[PBEsol+D3(BJ)] rock-salt CsBr (space group Fm-3m) (remark: without LO-TO splitting): highest phonon wavenumber at q = 0 (without LO–TO splitting) = 89 cm-1; vs lab value: CsBr (Pm-3m): highest zone-centre phonon = 76.39 cm⁻¹ (measured phonon dispersion)
[PET-OMat-S (machine-learned potential)] Mn2Co (space group Fmmm): softest optical mode frequency at q = 0 (negative if unstable) = 77.93 cm-1